r²SCAN run on orthorhombic Ca2CdPSb in Cmc2_1, under uniaxial strain of -1% in the [100] direction finished: maximum first-shell bond length around calcium = 3.604 angstrom, mean transverse normal strain = 0.316 %
PET-OMAD-S+D3(BJ) (machine-learned potential) run on trigonal Ga7AlTeSe7 in P3m1, at p = 1 GPa finished: mean atomic volume = 23.0 Å3/atom
GGA-PBEsol run on orthorhombic IrCoZn6 in Pmm2 finished: K_0 = 151 GPa
r²SCAN run on trigonal Sc2Ti3N4 in P-3m1 finished: D(E) averaged from about 0.2 eV below to about 0.2 eV above E_F = 0.411 states/eV per atom
DFT-LDA run on monoclinic zirconium molybdate (ZrMo2O8) in C2/m (remark: doubtful: it includes the strain energy of another functional's geometry) finished: heat of formation = -2.75 eV/atom
HSE06+D3 run on SNF3 in Pnma, at 2 GPa (remark: doubtful: two programs disagree under rev-vdW-DF2) finished: mean atomic volume = 13.4 Å3/atom
BLYP run on rhombohedral Sc4AgNi2Li in R-3m (remark: doubtful: it includes the strain energy of another functional's geometry) finished: heat of formation = -0.33 eV/atom
GGA-PBEsol run on monoclinic Sc6SnGeTe4 in C2/m finished: D(E) averaged from about 0.4 eV below to about 0.4 eV above E_F = 0.471 states/eV per atom
EAM (force field) run on tetragonal Co2Pt3Ni2 in I4mm finished: lowest ω_opt(Γ) (< 0 if imaginary) = 59.77 cm^-1
MS-PBEl run on hexagonal SrHOCl in P6_3mc, (11-20) plane strained biaxially by +2.25% finished: strain energy = 2.915 meV/atom, mean in-plane normal stress in the tension-positive convention = 1.183 GPa
r²SCAN run on NpSn3 in Pm-3m, +4.5% biaxial strain in the (001) plane finished: mean atomic volume = 26.9 Å3/atom [experiment: unstrained NpSn3 (Pm-3m): volume = 24.77 Å³/atom (diffraction)]
rVV10 run on C8O4Te2 in Pnnm finished: K_0 = 15 GPa
SevenNet-l3i5+D3(BJ) (machine-learned potential) run on rhombohedral Ga3AlN3P in R3m, (0001) plane strained biaxially by -1% finished: mean atomic volume = 12.7 Å3/atom
HSE run on monoclinic K2TiBr4I2 in C2/m, at p = 6 GPa finished: computed minimum direct energy gap = 1.998 eV
r2SCAN+D3(BJ) run on triclinic C22H24S2 in P-1, at p = 1.5 GPa (remark: doubtful) finished: average electron effective mass = 4.53 m_e
GGA-PBEsol run on Cr3CP in Cmcm, spins ferromagnetic finished: cell parameter a = 2.860 angstrom, b-axis lattice constant = 9.820 angstrom, unit-cell parameter c = 7.245 angstrom, ρ = 6.495 g/cc, mean NN distance = 1.999 angstrom [experiment: Cr3CP (Cmcm): a = 3.051, b = 9.702, c = 7.295 Å (on the paper's own axes)]
GGA-PBEsol run on trigonal KCdBiBr6 in P312 finished: mean atomic volume = 35.8 Å3/atom
GGA-PBEsol run on Zr8NiPdGa2 in P422 finished: lowest ω_opt(Γ) (< 0 if imaginary) = 86.29 cm^-1
MACE-MPA-0 (machine-learned potential) run on tetragonal LuCoGa5 in P4/mmm, under uniaxial strain of -0.8% in the [110] direction finished: strain energy = 0.401 meV/atom, axial stress under uniaxial loading (tensile positive) = -0.956 GPa
r²SCAN run on triclinic TaNb2Si6 in P1 finished: mean atomic volume = 14.5 Å3/atom
GGA-PBEsol run on MnSn6 in Cmcm finished: heat of formation = 0.11 eV/atom
DD-r2SCANH run on RbMg4PAs2 in P4/mmm finished: computed minimum direct energy gap = 2.233 eV
PET-OMat-S (machine-learned potential) run on rhombohedral TiRhCoGe in R3m finished: mean atomic volume = 13.7 Å3/atom
PET-MAD-S 1.6 (machine-learned potential) run on In6P3AsSb2 in P3m1 finished: single-crystal elastic constant C44 = 22.79 GPa, VRH Poisson's ratio = 0.300, hardness (Vickers, empirical estimate) = 3.816 GPa, aggregate compressional wave velocity V_P = 4.102 km s⁻¹, polycrystalline transverse sound velocity = 2.195 km s⁻¹, Debye temperature (elastic) = 237.5 K